Simulation summary

[MACE-MPA-0 (machine-learned potential)] Au2Cu2InBi (I4mm) (remark: without LO-TO splitting): highest optical phonon frequency at Γ = 166 cm⁻¹
[r2SCAN meta-GGA] β-Si3N4 (P63/m), -3% uniaxial strain along [1-100] (remark: without LO-TO splitting): highest optical phonon frequency at Γ = 1084 cm⁻¹; vs expt.: unstrained Si3N4 (P63/m): highest zone-centre phonon 1047 cm⁻¹ (Raman)
[DFT (PBE)] KNbO3 (potassium niobate) (Amm2), +1% uniaxial strain parallel to [100] (remark: without LO-TO splitting): highest optical phonon frequency at Γ = 592 cm⁻¹; vs expt.: unstrained KNbO3 (orthorhombic perovskite, Amm2): highest zone-centre phonon 601 cm⁻¹ (ceramic, Raman)
[PET-OMAD-S (machine-learned potential)] AlGa2P3 (Cc) (remark: without LO-TO splitting): highest optical phonon frequency at Γ = 428 cm⁻¹
[SevenNet-l3i5 (machine-learned potential)] Ga4PAs2Sb (R3m) (remark: without LO-TO splitting): highest optical phonon frequency at Γ = 320 cm⁻¹
[DFT (PBE)] B2 ruthenium aluminide, +1.2% uniaxial strain parallel to [110] (remark: without LO-TO splitting): highest optical phonon frequency at Γ = 314 cm⁻¹
[DFT-LDA] alpha-cristobalite germanium dioxide (P4_12_12), biaxial ε∥ = +2.4%, (001) plane (remark: without LO-TO splitting): highest optical phonon frequency at Γ = 923 cm⁻¹; vs expt.: unstrained GeO2 (rutile-type, P42/mnm): highest zone-centre phonon 873 cm⁻¹ (300 K, micro-Raman spectroscopy)
[DFT (PBEsol)] InGaO3 (R3c) (remark: without LO-TO splitting): highest optical phonon frequency at Γ = 626 cm⁻¹